Simulation summary

rocksalt rubidium fluoride in Fm-3m | DFT-r2SCAN | V/N 22.4 Å³/atom [expt.: volume 22.43 Å³/atom (diffraction)]
Ge4NdO12Sr3 in P4/mmm | r2SCAN+rVV10 | V/N 11.3 Å³/atom
As5Bi3CdGe3O24 in P3 | DFT-HSE06 | computed direct gap E_g^dir 4.01 eV | theoretical density 6.78 g/cm3 | formation energy with respect to competing phases 20 meV per atom
Zn2Te3I4 in P-3m1 | r2SCAN+D4 with the gap of HSE06, with independent particles | extinction coefficient κ of the film at a wavelength of 193 nm 1.42 | film refractive index at 193 nm 2.14
LiSnTe3Y in Imm2, temperature: 600, bands: hse06, carriers: holes, doping: 19 | AMSET without the carriers' screening of phonons (r2SCAN's bands fitted to HSE06's, with spin-orbit coupling) | polar optical phonon (POP) fraction of intrinsic hole scattering at 600 K 96 % | 1/τ_POP (holes, pure crystal, 600 K) 180.1 per ps | Seebeck coefficient calculated with AMSET at 600 K and a hole concentration of 10¹⁹ cm⁻³ 382 μV K⁻¹
Cs3F6Nb2O6Sb in P2/c | DFT-r2SCAN | magnetization M 0.00 μ_B/atom
O4PbTl2V in Pnma | r2SCAN+U | theoretical density 7.32 g/cm3 | formation energy with respect to competing phases 66 meV per atom
As2Se2Zr3 in R-3m | rev-vdW-DF2 | V/N 22.3 Å³/atom
S5SeZr3 (011) surface in Pmn21 | r2SCAN+rVV10 | surface energy γ 0.39 J/m²
AsPd5Tl in P4/mmm | r2SCAN+rVV10 | magnetization M 0.00 μ_B/atom
dititanium trioxide (Ti2O3) in Ibca | r2SCAN+U with independent particles and r2SCAN+U's gap | spread in the absorption edge across light polarizations 0.13 eV | IPA optical dielectric constant 6.20 | linear absorption coefficient at a wavelength of 589 nm 14.04 per μm | theoretical maximum solar cell efficiency for a film 30 nm thick 5.7 % [expt.: Ti2O3 (R-3c): electronic permittivity 27.7 (along c, IR reflectance oscillator fit)]
CdCu2GeS2Se2 in C2 | strained cells' levels (r2SCAN, without spin-orbit coupling) | deformation potential constant for holes 1.9 eV